According to PET-OMat-S+D3(BJ) (machine-learned potential), La₂O₃ [P6/mmm, hexagonal] has a V/N of 22.7 Å^3/atom. Measurements on La2O3 (Ia-3) find a volume of 18.62 Å³/atom (diffraction).
According to r2SCAN meta-GGA, VB [Fm-3m, cubic] (uniaxial [110] strain of -2.25%) has a N(E_F) of 0.227 states/eV per atom and an average Fermi velocity of 4.336 10⁵ m/s.
According to r2SCAN meta-GGA, Mg₁₄AgSb [P-6m2, hexagonal] has a lattice parameter along the a axis of 6.271 Å, a lattice parameter c of 10.22 Å, a density of 2.718 g cm⁻³, a mean NN distance of 3.091 Å, a minimum first-shell distance around Ag of 3.071 Å and a maximum first-shell bond length around silver of 3.136 Å.
At the GFN1-xTB (tight binding) level, Mo₄S₄Se₃Te [P3m1, trigonal] (remark: doubtful: it relaxed to a cell whose proportions differ from the given one's by over 8%) shows a Hill shear modulus of 25.69 GPa, an aggregate Young's modulus Y (VRH) of 66.25 GPa, a C11 of 139.9 GPa, a C12 of 25.58 GPa and a C13 of 13.64 GPa.